Computed values

## P_Sc at the Σ5 (210)[001] STGB in L1₂ Al3Sc, solute coverage of one atom per 1.12 nm²
PBEsol results
remark: not checked against measurements; the solute relaxes over 1 Å off that site
minimum segregation energy over all sites, relative to a substitutional site in bulk Al3Sc (negative if bound): -1.34 eV

## tetragonal LaNi9Si2 (I41/amd, tetragonal), r2SCAN-relaxed structure
r²SCAN results
Fermi velocity averaged over the Fermi surface: 2.97 ×10⁵ m/s

## reaction Rh(C2H4)2(acac)(g) + 8 H2O(g) → Rh(s) + 2 C2H4(g) + 5 CO2(g) + 23/2 H2(g), acac: acetylacetonate
ωB97M-V with measured sublimation enthalpies results
remark: this method missed its lab check
ΔH(298 K) of reaction: 3.39 eV

## the gas-phase dissociative electron attachment e⁻ + CuCl(OH2) → Cu(OH2) + Cl⁻
r²SCAN-D4//ωB97X-D3(BJ) results
remark: not checked against measurements
0 K thermochemical limit for the reaction: 1.21 eV

## COS adsorbed on the bare (0001) facet of Co, molecular adsorbate, areal density 1.19 nm⁻²
rev-vdW-DF2 results
remark: the same calculation in r2SCAN+rVV10 missed its lab check; at best metastable, as a reacted form is lower in r2SCAN+rVV10
Ead (negative values indicate attraction to the surface): -0.46 eV

## In in place of one Ti atom 1.3 Å below the Al-terminated Al3Ti(110) surface, In relaxes off the site
RPBE on rescaled rev-vdW-DF2 geometries results
remark: the same calculation in rev-vdW-DF2 missed its lab check on pure metals; not fully relaxed
reaction energy of In-for-Ti substitution by InH3 gas, with 3/2 H2(g) and solid Ti as by-products: 0.00 eV
energy of segregation from the corresponding site 4.0 Å deep to this site (negative if favorable): -0.47 eV

## reaction Ir(CH2CHCHCH2)Cp(g) + 25/2 H2(g) → Ir(s) + 9 CH4(g)
r²SCAN+rVV10//rev-vdW-DF2 results
remark: this method missed its lab check, putting depositions too far uphill
ΔE_rxn (electronic): -12.65 eV
Gibbs free energy change at 200 °C for gaseous reactants and products each at 1 bar: -8.65 eV
Gibbs free energy change at 300 °C for gaseous reactants and products each at 1 bar: -8.21 eV
Gibbs free energy change at 400 °C for gaseous reactants and products each at 1 bar: -7.73 eV

## α-gallium sesquioxide (R-3c, rhombohedral), Si replacing Ga, +1 charge state, excluding phonon scattering by free carriers, isotropic average
r²SCAN + T-matrix and Boltzmann transport results
remark: this method missed its lab check on dopants that give free carriers; the defect's scattering is probably a little low
critical defect density nc for a 10% loss of lattice thermal conductivity (LTC) at 300 K: 1.8e+20 per cm³

## single Ru adatom on α-cristobalite SiO2(101) with 4.9 single silanols per nm², no reaction with the surface
HSE06+D3(BJ)//r²SCAN+rVV10 results
remark: the same calculation in r2SCAN+rVV10 missed its lab check; may include a change of the surface itself; rests on an intact structure that is metastable against reacting with the surface
−E_ads, relative to the free atom (positive for stable adsorption): 0.50 eV

## Ti (P63/mmc), Ag on Ti's site at the prismatic ⟨a⟩ edge dislocation, Burgers vector 1/3⟨11-20⟩, line along [0001], glide plane (1-100), one defect per 9.2 Å of line
PBEsol results
Ag nearest-neighbour distance at the dislocation core: 2.61 Å
q_Löwdin(Ag) at the dislocation core: 0.44 e
distance of the lowest-energy site from the dislocation core centre: 1.3 Å
excess Voronoi volume of the lowest-energy site, evaluated in the undecorated dislocation core: -4.4 %

## interstitial H near the interface of amorphous HfO2 on amorphous In2O3, 6.8 Å into the amorphous In2O3 from interface 2, bonded to 1 O at charge +1, bonded to 2 In at charge -1
HSE06 results
remark: one site in one model; one charge is only metastable; not converged with the cell's size; this method missed its lab check; includes rebonding
vertical trap level ET − EV(a-In2O3) for charge 0 → +1: 0.31 eV
E(q = +1, geometry of q = 0) − E(q = +1, relaxed geometry): 5.64 eV
ΔQ between the relaxed geometries of charge states +1 and 0: 14.8 amu^½ Å

## (100) HfF4 with one additional HfF4 unit, reaction Hf(NH3)* + NH3(g) → Hf(NH3)2* at the added Hf atom (originally bonded to 6 F), 1.52 nm² supercell
HSE06-D3(BJ)//r²SCAN+rVV10 results
remark: not checked against measurements
reaction energy for uptake of the ligand: -1.51 eV

## SiH2OC(CH3)(CHC(CH3)(O))(ads) → acac(ads) + SiH2(ads) on NiSi(111) (Ni/Si-terminated), acac: acetylacetonate
RPBE//rev-vdW-DF2 results
remark: a lower path, on which other bonds change too, may exist
forward activation barrier from the adsorbed reactant: 0.71 eV

## CF4 on the AlN(0001) surface with 3/4 ML NH2 and 1/4 ML NH3 on the top Al atoms, molecular adsorbate, areal density 1.00 nm⁻²
HSE06-D3//r²SCAN+rVV10 results
remark: not checked against measurements; the slab has an unscreened polarization field
Ead (negative values indicate attraction to the surface): -0.14 eV

## single Y atom adsorbed on a suspended h-BN monolayer
r²SCAN+rVV10 results
remark: the electrons may not be bound; the conduction band edge is a weakly bound state; such values missed their lab check
E_CBM - E(0/-1): 0.40 eV

## the gas-phase reaction V(OEt)4 + H2O → V(OH)(OEt)3 + EtOH
PBE0-D3(BJ) results
remark: not checked against measurements
enthalpy of reaction at 298 K: 14.8 kJ/mol
reaction entropy change at 298 K, 1 bar: 28 J/(mol K)

## surface reaction CH3C(CH)CC(CH2)CH3* + O* ⟶ CH3C(CH)CC(CH)CH3* + OH* on the Ru(10-11) slab
harmonic transition-state theory on r²SCAN+rVV10//rev-vdW-DF2 results
remark: the same calculation in rev-vdW-DF2 missed its lab check on barriers
log10 of the forward rate constant in site⁻¹ s⁻¹ at 200 °C and unit coverages: -2.7
log10 of the forward rate constant in site⁻¹ s⁻¹ at 300 °C and unit coverages: 0.2
log10 of the forward rate constant in site⁻¹ s⁻¹ at 400 °C and unit coverages: 2.2
log10 of the reverse rate constant in s⁻¹ at 300 °C, per site at unit coverages: 0.9

## aqueous-phase Si–O bond cleavage by H2O in a Si(OSiH3)(CH3)2-OSiH3 cluster model of low-k organosilicate glass, pure water, 3 explicit water molecules added, via the associative pathway
r²SCAN-D4/SMD//B3LYP-D4 results
remark: this method missed its lab check; in ωB97M-V/SMD it lies below a neighboring minimum, so is no barrier from that side
relative free energy of the second transition structure (H transfer) at 25 °C, with the sum of the isolated reactants set to zero: 105.0 kJ/mol
G(TS3) − G(separated reactants) at 25 °C for Si–O bond breaking with 2 H transfers: 111.7 kJ/mol

## TiN(001)/m-ZrO2(010)/TiN(001) stack with 5.5 extra O atoms per nm², N atom (bonded to 5 Ti at 2.01 to 2.40 Å and 1 La at 3.01 Å; bonded to the added La; in the electrode's outer plane) at La on Zr's site (2.8 Å into the monoclinic ZrO2(010) from the electrode's outer plane) in a stack
PBEsol ΔSCF on r²SCAN geometries results
remark: atoms' shifts narrowly missed their lab check; one small model of the interface; includes a wider rearrangement of the stack
EB(N 1s, with defect) − EB(N 1s, same atom without defect): 0.00 eV
initial-state term of ΔEB(N 1s) relative to the same atom in the defect-free model: 0.06 eV
N 1s chemical shift due to final-state effects, relative to the same atom in the defect-free system: -0.06 eV

## the gas-phase dissociation Zn(vinyl)2⁻ → Zn(vinyl) + C2H3⁻
ωB97M-V//ωB97X-D3(BJ) results
remark: not checked against measurements; the ion is at best metastable
ΔE_diss(0 K): 2.48 eV

## tetragonal CuAl2 (copper dialuminide) (I4/mcm, tetragonal), free-standing (110) slab, 0.99 nm thick,, 9-layer slab, Al-terminated on both sides, outermost Al–Al interlayer spacing 1.35 Å before relaxation, ordered H adlayer on the top surface at 4.9 atoms/nm², transport along [001] at 300 K, projected onto atomic spheres
r²SCAN results
ballistic conductance projected onto the H adsorbate, normalized to the total: 0.6 %
fraction of the ballistic conductance carried by layer 1 from the top (Al): 8.0 %
fraction of the ballistic conductance carried by layer 2 from the top (Al): 4.5 %
fraction of the ballistic conductance carried by layer 3 from the top (Cu): 23.9 %
fraction of the ballistic conductance carried by layer 4 from the top (Al): 5.2 %
fraction of the ballistic conductance carried by layer 5 from the top (Al): 9.3 %

## alpha-La3Al11, r2SCAN-optimized geometry with lattice parameters a < b < c
HSE06 + Boltzmann transport with a constant mean free path results
remark: not checked against measurements
[ρ(B) − ρ(0)]/ρ(0) (orbital, B ⊥ J, mean of three axes, Bλ = 100 T nm): 6.7 %
[ρ(B) − ρ(0)]/ρ(0) (orbital, B ⊥ J, mean of three axes, Bλ = 1000 T nm): 110 %
orbital Δρ∥/ρ0 averaged over three axes at Bℓ = 100 T·nm: 3.6 %
orbital Δρ∥/ρ0 averaged over three axes at Bℓ = 1000 T·nm: 38 %

## the gas-phase dissociation RhMe⁻ → Rh⁻ + CH3
ωB97M-V//ωB97X-D3(BJ) results
remark: not checked against measurements; an atom's spin-orbit lowering may be too small
ΔE_diss(0 K): 2.24 eV

## gas-phase dissociation SbH2(OMe)⁺ → SbH2⁺ + OCH3
ωB97M-V//ωB97X-D3(BJ) results
remark: not checked against measurements
ΔE_diss(0 K): 2.27 eV

## one Cr atom on free-standing monolayer h-BN with a six-atom hole (one ring), where it lands, in a periodic sheet of 66 atoms
r²SCAN+rVV10 results
top filled electronic level, measured from the vacuum level on the side where the atom sits: -5.14 eV
ε_LUMO relative to E_vac on the atom's side: -3.62 eV

## the reaction CH2NH2* → CH2NH* + H* on Si/Ti-terminated C54-TiSi2(131) (axes a < b < c)
rev-vdW-DF2 results
remark: not checked against measurements
reaction energy E_rxn, non-interacting separate adsorbates: -0.12 eV

## wurtzite AlN with Sr on 25% of the cation sites and Zr on 25% of the cation sites, stress-free, one quasi-random Al24Sr12Zr12N48 cell
LDA results
remark: the same calculation in r2SCAN+rVV10 missed its lab check
basal-plane high-frequency permittivity ε∞,11, 3 ∥ c: 6.26
electronic contribution-only relative permittivity ε∞,33, 3 ∥ c: 6.36

## H-covered Si(001)-(2×1) with unrebonded SB step edges, apart from the reacting sites, reaction CH3* + H* → CH4(g) (recombinative desorption) at two neighbouring atoms of a step's edge (Si-CH3 and Ge-H), 4.73 nm² supercell
HSE06-D3(BJ)//r²SCAN+rVV10 results
remark: r2SCAN+rVV10 missed its lab check on barriers; a spin crossing wasn't calculated; a state with two lone dangling bonds may have a lower, spin-polarized form; its electronic state is in doubt
reverse barrier from the adsorbed products: 1.19 eV

## L10 PtZn (P4/mmm, tetragonal)
r²SCAN results
cell parameter a: 2.853 Å
lattice constant c: 3.475 Å
experiment: a = 2.864, c = 3.51 Å (diffraction)

## a-GaZnO (Ga:Zn = 1:1), O atom (bonded to 3 Ga and 1 Zn at 1.87 to 2.27 Å), quenched, defect-free, sample ID 1
r²SCAN results
remark: such values missed their lab check; a learned potential made the glass
¹⁷O quadrupole coupling C_Q (eQV_zz/h): -1.56 MHz
η (EFG): 0.53

## gas-phase reaction TiCp(NMe2)3 + SiH4 → TiCpH(NMe2)2 + SiH3(NMe2)
transition-state theory on ωB97M-V//PBE0-D3(BJ) results
remark: not checked against measurements; a lower saddle may have been missed
decadic logarithm of the rate per molecule (s⁻¹) at T = 200 °C with 100 Pa of the co-reactant: -8.5
decadic logarithm of the rate per molecule (s⁻¹) at T = 300 °C with 100 Pa of the co-reactant: -6.8
decadic logarithm of the rate per molecule (s⁻¹) at T = 400 °C with 100 Pa of the co-reactant: -5.6

## 4-atom indium nucleus on clean θ-TaN(0001) (Ta-terminated), no reaction with the surface
r²SCAN+rVV10 results
remark: this method missed its lab check; a larger cell may hold a lower, longer shape; the program warned about an electronic state; the slab's magnetism may be an artefact
energy of the heaped or upright form less the flat-lying form: 1.64 eV